{"formula": "TiRu", "sg": "Cmmm, no. 65", "xc": "HSEsol", "density of states within about 0.4 eV of the Fermi level [states/eV per atom]": 0.593}
{"formula": "corundum-type vanadium sesquioxide", "case": "biaxially strained by -1.2% in the (101̄0) plane", "xc": "r2SCAN meta-GGA", "remark": "without LO-TO splitting", "highest zone-center phonon [cm⁻¹]": 572}
{"formula": "BaCaLa₂O₅", "sg": "Immm, no. 71", "xc": "vdW-DF-cx", "electron effective mass [electron masses]": 0.80}
{"formula": "Sr₄BiAs", "sg": "Cmcm, no. 63", "xc": "DFT (PBEsol)", "bulk modulus [GPa]": 30}
{"formula": "W₂VC₂Si", "sg": "Amm2, no. 38", "xc": "HSEsol+SOC", "density of states within about 0.2 eV of the Fermi level [states/eV per atom]": 0.380}
{"formula": "rubidium tellurite", "sg": "P321, no. 150", "case": "biaxially strained by -1.5% in the (0001) plane", "xc": "HSE06 hybrid DFT", "volume [Å³ per atom]": 23.2, "measured": "unstrained Rb2TeO3 (C2/m): volume = 22.73 Å³/atom (diffraction)"}
{"formula": "D019 MoIr₃", "case": "+1.5% biaxial (0001) strain at constant perpendicular cell length", "xc": "DFT (PBEsol)", "theoretical band gap [eV]": 0.00}
{"formula": "V5Cu", "sg": "Cmmm", "xc": "DFT (PBEsol)", "remark": "without LO-TO splitting", "highest zone-center phonon [cm⁻¹]": 280}
{"formula": "NbIrNiAl", "sg": "F4̄3m, no. 216", "xc": "HSE06 hybrid DFT", "theoretical band gap [eV]": 0.00}
{"formula": "AgCd₂AlTe₄", "sg": "I4̄2m, no. 121", "case": "P = 3 GPa", "xc": "r2SCAN meta-GGA", "lowest optical phonon at the zone centre (negative if imaginary) [cm⁻¹]": 24.29, "mean electronic relative permittivity": 7.512, "long-wavelength refractive index (mean over directions)": 2.741}
{"formula": "Cu10SnGe", "sg": "C2/m", "case": "at 6 GPa", "xc": "LDA (VWN)", "density of states within about 0.4 eV of the Fermi level [states/eV per atom]": 0.281}
{"formula": "PdAuSn", "sg": "F-43m", "xc": "GAM", "formation energy [eV per atom]": -0.04}
{"formula": "indium vanadate", "sg": "Cmcm, no. 63", "case": "-1.6% axial strain in the [100] direction", "xc": "DD-r²SCANH", "theoretical band gap [eV]": 5.93}
{"formula": "tungstenite (tungsten disulfide)", "sg": "P6₃/mmc, no. 194", "case": "+1.5% biaxial (0001) strain at constant perpendicular cell length", "xc": "GFN1-xTB (tight binding)", "remark": "doubtful: it relaxed to a cell whose proportions differ from the given one's by over 8%", "energy relative to the unstrained cell [meV/atom]": 5.683, "mean in-plane stress, positive in tension [GPa]": 3.441}
{"formula": "BeCN₂", "sg": "I4̄2d, no. 122", "case": "P = 6 GPa", "xc": "r2SCAN meta-GGA", "lattice constant a [Å]": 7.474, "lattice constant c [Å]": 5.079, "density [g/cm³]": 2.296, "mean distance to the nearest neighbour [Å]": 1.336, "shortest distance from C to its first shell of neighbours [Å]": 1.218, "longest distance from C to its first shell of neighbours [Å]": 1.218}
{"formula": "In₄HfO₈", "sg": "C2/m, no. 12", "xc": "DFT (PBEsol)", "formation energy [eV per atom]": -1.98}
{"formula": "1T-HfSe2", "sg": "P-3m1", "case": "+4.5% shear strain between [1-100] and [0001]", "xc": "MACE-MPA-0+D3(BJ) (machine-learned potential)", "lowest optical phonon at the zone centre (negative if imaginary) [cm⁻¹]": 121.0}
{"formula": "Cd4Se2STe", "sg": "Cmmm", "xc": "DFT (PBEsol)", "remark": "without LO-TO splitting", "highest zone-center phonon [cm⁻¹]": 195}
{"formula": "β-Sn", "sg": "I41/amd", "case": "+2% biaxial strain in the (110) plane", "xc": "r2SCAN meta-GGA", "remark": "without LO-TO splitting", "highest zone-center phonon [cm⁻¹]": 121, "measured": "unstrained Sn (β-Sn, I41/amd): highest zone-centre phonon = 132.5 cm⁻¹ (Γ5 mode, neutron scattering)"}
{"formula": "ordered Mg₁.₅Zn₀.₅Si", "sg": "Pn3̄m, no. 224", "xc": "HSE06 hybrid DFT", "volume [Å³ per atom]": 20.2}
{"formula": "InGa3P2Bi2", "sg": "Pm", "xc": "LAK", "density of states within about 0.2 eV of the Fermi level [states/eV per atom]": 0.093}
{"formula": "ordered In₀.₂Ga₀.₈P", "sg": "R3m, no. 160", "xc": "r2SCAN meta-GGA", "electron effective mass [electron masses]": 0.21}
{"formula": "ordered CsMgAuSe₁.₅S₀.₅", "sg": "Cm, no. 8", "xc": "r2SCAN meta-GGA", "highest zone-centre vibration of the computed cell [cm⁻¹]": 351.0, "energy of mixing from CsMgAuS2 and CsMgAuSe2 in the Cmme structure [meV/atom]": 1.420}
{"formula": "GaAl₃BP₅", "sg": "R3m, no. 160", "case": "+2% biaxial (0001) strain at constant perpendicular cell length", "xc": "DFT (PBEsol)", "remark": "without LO-TO splitting", "highest zone-center phonon [cm⁻¹]": 708}
{"formula": "ordered Rb₀.₅Na₀.₅GaSi", "sg": "P4mm, no. 99", "xc": "r2SCAN meta-GGA", "density [g/cm³]": 3.341, "mean distance to the nearest neighbour [Å]": 2.801, "lattice constant a [Å]": 4.185, "lattice constant c [Å]": 8.630, "mean distance from the Ga site to its 4 nearest neighbours [Å]": 2.586}
{"formula": "MgIn₂P₂", "sg": "P6₃/mmc, no. 194", "xc": "r2SCAN meta-GGA", "volume [Å³ per atom]": 22.8}
{"formula": "V₅Ge", "sg": "Cmmm, no. 65", "xc": "mBEEF", "volume [Å³ per atom]": 13.2}
{"formula": "Ti₅Ni₃", "sg": "P4/mmm, no. 123", "xc": "r2SCAN meta-GGA", "volume [Å³ per atom]": 14.2}
{"formula": "In3Al2As5", "sg": "Imm2", "case": "on the lattice of In3Al2P5", "xc": "HSE06 hybrid DFT", "theoretical band gap [eV]": 1.87}
{"formula": "LiPd₂Si", "sg": "Fm3̄m, no. 225", "xc": "r2SCAN meta-GGA", "lowest optical phonon at the zone centre (negative if imaginary) [cm⁻¹]": 140.8}
{"formula": "HfPdAgCd", "sg": "F4̄3m, no. 216", "xc": "DFT (PBEsol)", "density of states within about 0.2 eV of the Fermi level [states/eV per atom]": 0.634, "mean Fermi velocity [10⁵ m/s]": 4.652, "shear modulus (Hill average) [GPa]": 35.35, "Young's modulus (Hill average) [GPa]": 97.92, "elastic constant C11 [GPa]": 157.9, "elastic constant C12 [GPa]": 133.8}
{"formula": "TiSi2-type RuAl₂", "case": "biaxially strained by +0.5% in the (100) plane", "xc": "r2SCAN meta-GGA", "remark": "doubtful: the gap is so narrow that the bands may be crossed or inverted", "theoretical smallest direct gap [eV]": 1.314}